compound, space group, system, functional, remark, result, experiment
C6H6N4O2, P-1, "(100) biaxial strain, ε = -1%", r2SCAN+D3(BJ), -, calculated band gap 2.70 eV, -
MoWRh2Co4, Amm2, -, PBEsol, -, volume 12.1 Å³ per atom, -
Rb2TiWN4, I-4, -1% biaxial strain in the (001) plane, PBEsol, -, electron effective mass 0.58 electron masses, -
AgPtAu6, I4/mmm, "(110) biaxial strain, ε = +0.75%", EAM (force field), -, "energy relative to the unstrained cell 1.010 meV/atom; mean in-plane stress, positive in tension 1.297 GPa", -
Na2ScSbSe4, P2/m, -, HSE06, doubtful, electron effective mass 0.31 electron masses, -
Sr3CaO12, C2, strained +1.8% in shear between [010] and [001], HSE06, -, electron effective mass 1.26 electron masses, -
InSeI, P3m1, in the InSeBr lattice, HSEsol, -, calculated smallest direct gap 2.490 eV; hole mass (harmonic mean over directions) 0.620 m_e, -
LiSeAsS, Cm, -, HSE06, -, volume 20.4 Å³ per atom, -
NaScBi2O6, R3, -, SevenNet-0 (machine-learned potential), -, formation energy -1.79 eV per atom, -
HfZrTi2Pd4Cu4In4, I-42m, -, PET-OMat-S (machine-learned potential), -, formation energy -0.41 eV per atom, -
AgZnNbO4, I-4, -, MS-B86bl, -, electron effective mass 0.62 electron masses, -
Hf4Al3, P6/mmm, "(0001) biaxial strain, ε = +3%", r2SCAN, -, lattice constant a 5.485 Å; lattice constant c 5.321 Å; density 9.521 g/cm³; mean distance to the nearest neighbour 2.793 Å; shortest distance from Hf to its first shell of neighbours 2.567 Å; longest distance from Hf to its first shell of neighbours 3.417 Å, "unstrained Hf4Al3 (P6/mmm): a = 5.334, c = 5.429 Å (powder), density 9.844 g/cm³ (X-ray)"
Au2SnBi, Pmmn, -, PBEsol, doubtful, density of states within about 0.4 eV of the Fermi level 0.369 states/eV per atom, -
YCu2Sn2, P4/nmm, "(001) biaxial strain, ε = -1%", HSE06, -, calculated band gap 0.00 eV, -
C7H5As, Pc, -, r2SCAN+D3(BJ), doubtful, hole mass (harmonic mean over directions) 1.695 m_e, -
MgHg3S4, R3m, -, r2SCAN+rVV10, doubtful: it includes the strain energy of another functional's geometry, formation energy -0.58 eV per atom, -